Calculated properties

With HSE06@PBE, we obtain for InGa3AlN5 (P1, No. 1) (P1 order with 80% unlike pairs) a theoretical Eg of 2.53 eV.
Calculations on MgCr2O4 (Fd-3m, No. 227) (on the lattice of MgTi2O4) with DFT-HSE06 yield a theoretical Eg of 4.30 eV. When MgCr2O4 (Fd-3m) is measured, the band gap is 3.47 eV (nanostructure, UV-vis absorbance).
With HSE06@PBE, we obtain for HfSn3O8 (P-4m2) (at 4 GPa) a theoretical Eg of 2.67 eV.
With DFT-PBEsol, we obtain for MgMn6Sn6 (P6/mmm, No. 191) (-1.5% biaxial strain in the (0001) plane) a theoretical Eg of 0.00 eV.
Calculations on ordered AlSb0.5As0.5 (P-4m2, No. 115) with GW (G0W0 from LDA) yield a theoretical Eg of 1.05 eV.
Calculations on InF3 (Pm-3m, No. 221) (on the lattice of ScF3) with GW (G0W0 from PBE) yield a theoretical Eg of 8.10 eV. Experiment gives unstrained InF3 (R-3c) a band gap of 8.2 eV.
With HSE06@PBE, we obtain for Ge2SeTe (Cm) (+1.5% uniaxial strain along [010], other dimensions held) a theoretical Eg of 0.66 eV.
Calculations on spinel ZnIn2O4 with optB86b-vdW yield a theoretical Eg of 1.35 eV.